* barium nickel silicide BaNi₂Si [#160]: HSE06 (remark: doubtful) average band velocity magnitude at E_F 4.614 10⁵ m/s
* Ta-Mo-Os compound Ta₂MoOs [#225], on the lattice of Ta2MoFe: MACE-MPA-0 (machine-learned potential) G_H 166.7 GPa, Hill Young's modulus E_H 443.2 GPa, elastic tensor component C11 708.2 GPa, elastic tensor component C12 294.9 GPa, elastic tensor component C44 144.4 GPa, ν (Hill average) 0.329
* CrIn12 [Im-3]: PBEsol (remark: not the ground state) lowest zone-centre optic mode frequency (negative when imaginary) 45.61 cm^-1
* copper gallium aluminum selenide Cu₂GaAlSe₄ [#40]: PBEsol atomic volume 22 Å^3/atom
* GaAl₄P₄Bi [#160]: PBEsol ΔE_f -0.3 eV/atom
* titanium molybdenum germanide Ti₂MoGe₆ [#21]: r2SCAN ρ_calc 7.482 g cm⁻³, average nearest-neighbour interatomic distance 2.635 Å, lattice parameter along the a axis 4.891 Å, b lattice parameter 8.488 Å, unit-cell parameter c 6.709 Å, avg. NN distance at the Ti site (10 neighbors) 2.757 Å
* Cu₂MnGeS₄ [#121], +2% biaxial strain in the (001) plane: SevenNet-0 (machine-learned potential) ΔE vs. the undeformed cell 2.825 meV atom⁻¹, average in-plane normal stress (+ tensile, − compressive) 1.186 GPa
* C₃Si₃N₈ [#174]: PBEsol conduction-band effective mass 0.49 mₑ
* Hg₃S₂Se [#160], on the lattice of Cd3S2Se: r2SCAN elastic tensor component C44 10.58 GPa, ν (Hill average) 0.405, polycrystalline longitudinal elastic wave velocity v_l 3.187 km s⁻¹, isotropic aggregate V_S 1.276 km s⁻¹, Θ_D (elastic) 144.3 K
* zinc tin chloride ZnSnCl₆ [#149]: PBEsol (remark: doubtful) average high-frequency dielectric constant 4.670, isotropically averaged refractive index n(λ → ∞) 2.161
* ordered Ga₀.₅Al₀.₅Se [#140], +1% biaxial strain in the (001) plane: rSCAN theoretical VBM–CBM gap 0.3 eV
* C14H10 [P21]: r2SCAN+D3(BJ) atomic volume 9 Å^3/atom [observed: volume = 10.09 Å³/atom (diffraction)]
* lithium lanthanum titanium oxide LiLaTi₂O₆ [#38]: r2SCANh theoretical minimum direct band gap 4.024 eV
* Y-Ir-Al compound YIrAl [#189]: PBEsol ρ_calc 9.123 g cm⁻³, average nearest-neighbour interatomic distance 2.726 Å, lattice parameter along the a axis 6.994 Å, unit-cell parameter c 3.972 Å, avg. NN distance at the Y site (15 neighbors) 3.209 Å
* Y3AgPd2Si2Ge [Amm2]: r2SCAN distance from silver to the furthest atom in its first coordination sphere 3.258 Å
* Mg2ZrPbO6 [R3], +2% biaxial strain in the (0001) plane: HSE06 strain component in the direction normal to (0001) -1.453 %
* Ruddlesden–Popper Sr₄Ti₃O₁₀, at 3 GPa: PBEsol conduction-band effective mass 0.58 mₑ
* K₂TeO₄ [#139]: SevenNet-0 (machine-learned potential) lowest zone-centre optic mode frequency (negative when imaginary) 130.4 cm^-1
* Li2AgTaSeS3 [Cc]: r2SCAN (remark: doubtful: it includes the strain energy of another functional's geometry) ΔE_f -0.9 eV/atom
* aluminum sulfide Al₂S₃ [#109]: mBEEF theoretical VBM–CBM gap 4.0 eV [observed: Al2S3 (wurtzite): band gap = 4.1 eV (298 K)]
* Au-Pd compound AuPd₄ [#166]: EAM (force field) (remark: without LO-TO splitting) top zone-centre optical mode 202 cm^-1
* C₈H₇BrO₂ [#2]: DSH theoretical VBM–CBM gap 5.0 eV
* Rh-In compound RhIn₃ [#62]: HSE06 electronic DOS in a window of about ±0.4 eV centered on the Fermi energy 0.317 states/eV per atom
* HfAuCuIn [F-43m], on the lattice of HfPdCuIn: HSE06 (remark: doubtful) average band velocity magnitude at E_F 8.786 10⁵ m/s